compound	symmetry	case	theory	remark	result	measured
rutile ZnF2	-	-	optB88-vdW	without LO-TO splitting	top zone-centre optical mode 501 cm⁻¹	highest zone-centre phonon 522 cm⁻¹ (rutile, B2g Raman)
SrMg3SiN4	I41/a	at the r2SCAN geometry	G0W0@HSE06	-	computed bandgap energy 4.6 eV	band gap 3.9 eV
GaN	-	-	PBE0	of the electrons alone, at long wavelengths	index of refraction 2.26; optical anisotropy Δn 0.0309	refractive index 2.4 (wurtzite, at 555 nm, 300 K)
Y3Ga5O12 garnet	-	-	PBEsol	-	incompressibility 169 GPa	bulk modulus 175 GPa (garnet, single crystal, from measured elastic constants, Brillouin scattering)
orthorhombic ZnAs	-	-	HSE06	-	computed bandgap energy 0.9 eV	band gap 0.9 eV (diffuse reflectance)
cubic perovskite KMnF3	Pm-3m	-	r2SCAN+D3	-	formation energy from the elements -3.0 eV atom⁻¹	-
tetragonal TlInSe2	-	-	r2SCAN0, Reuss's bound, as under hydrostatic pressure	-	incompressibility 28 GPa	-
marcasite-type RuP2	Pnnm	-	r2SCAN+rVV10	-	formation energy from the elements -0.7 eV atom⁻¹	-